[r2SCAN] fluorite-type NiSi2, at 5 GPa: electron-phonon coupling parameter = 0.255, mean free path of electrons at 300 K = 15.13 nm
[PBEsol] L12 PtCu3, at 3 GPa (remark: doubtful): electron-phonon coupling parameter = 0.122, mean free path of electrons at 300 K = 29.32 nm
[r2SCAN] CsCl-type RuAl, at 10 GPa: electron-phonon coupling parameter = 0.366, mean free path of electrons at 300 K = 9.854 nm
[r2SCAN] Rh2P in Fm-3m: electron-phonon coupling parameter = 0.182, mean free path of electrons at 300 K = 24.82 nm
[PBEsol] B1 ScSe (remark: doubtful): electron-phonon coupling parameter = 1.106, mean free path of electrons at 300 K = 2.038 nm
[PBEsol] bct In, -2.4% uniaxial strain along [100]: electron-phonon coupling parameter = 0.900, mean free path of electrons at 300 K = 9.826 nm [lab value: unstrained In (fct, I4/mmm): electron–phonon coupling constant 0.834 (tunnelling spectroscopy)]
[r2SCAN] fluorite-type PtAl2 in Fm-3m, No. 225: electron-phonon coupling parameter = 0.432, mean free path of electrons at 300 K = 13.21 nm
[r2SCAN] rock-salt ZrN, at 5 GPa: electron-phonon coupling parameter = 0.813, mean free path of electrons at 300 K = 5.125 nm [lab value: ZrN (Fm-3m) at ambient pressure: electron–phonon coupling constant 0.6266 (by McMillan's formula)]
[r2SCAN] B2 RuTi: electron-phonon coupling parameter = 0.129, mean free path of electrons at 300 K = 37.08 nm
[PBEsol] ZnCu in Pmma, on the lattice of AlCu: electron-phonon coupling parameter = 0.305, mean free path of electrons at 300 K = 18.28 nm
[r2SCAN] epsilon-ZrH2 in I4/mmm, -3.6% uniaxial strain along [100], other dimensions held: electron-phonon coupling parameter = 0.241, mean free path of electrons at 300 K = 12.58 nm
[r2SCAN] AuIn2 in Fm-3m, No. 225: electron-phonon coupling parameter = 0.410, mean free path of electrons at 300 K = 15.03 nm
[PBEsol] Al in Fm-3m, at 10 GPa: electron-phonon coupling parameter = 0.302, mean free path of electrons at 300 K = 33.29 nm [lab value: Al (Fm-3m) at ambient pressure: electron–phonon coupling constant 0.38 (by McMillan's formula)]
[r2SCAN] L12 Pt3Sn in Pm-3m, at 8 GPa: electron-phonon coupling parameter = 0.249, mean free path of electrons at 300 K = 7.061 nm
[r2SCAN] Pt in Fm-3m, No. 225, -0.8% uniaxial strain along [110]: electron-phonon coupling parameter = 0.698, mean free path of electrons at 300 K = 5.083 nm [lab value: unstrained Pt (Fm-3m): electron–phonon coupling constant 0.6 (empirical, from tunnelling, Tc and specific heat)]
[r2SCAN] CsCl-type TiOs: electron-phonon coupling parameter = 0.082, mean free path of electrons at 300 K = 59.76 nm
[PBEsol] NbMoN2 in Imm2, No. 44, on the lattice of WMoN2: electron-phonon coupling parameter = 0.457, mean free path of electrons at 300 K = 7.134 nm
[PBEsol] L12 LuAl3 in Pm-3m: electron-phonon coupling parameter = 0.250, mean free path of electrons at 300 K = 18.63 nm
[PBEsol] LiCd in Fd-3m, No. 227, on the lattice of LiAl: electron-phonon coupling parameter = 0.331, mean free path of electrons at 300 K = 16.16 nm
[PBEsol] ε-Ti2N in P4_2/mnm, No. 136, +2.4% uniaxial strain along [110], other dimensions held: electron-phonon coupling parameter = 0.355, mean free path of electrons at 300 K = 5.693 nm
[r2SCAN] Li in Im-3m, started as bcc: electron-phonon coupling parameter = 0.431, mean free path of electrons at 300 K = 12.92 nm [lab value: Li (phase not stated): electron–phonon coupling constant 0.4 (recommended thermodynamic lambda)]